Computed values

Formula & Space group & Functional & Result & measured \\
\hline
orthorhombic As1 Bi1 O4 & #60 & DFT-PBEsol & atomic volume 13.1 A^3/atom & As1 Bi1 O4 (P21/c): volume = 13.35 Å³/atom (diffraction) \\
monoclinic Ag1 Au1 Ba2 Sb2 & #7 & DFT-HSE06 & theoretical energy band gap 0.33 eV & - \\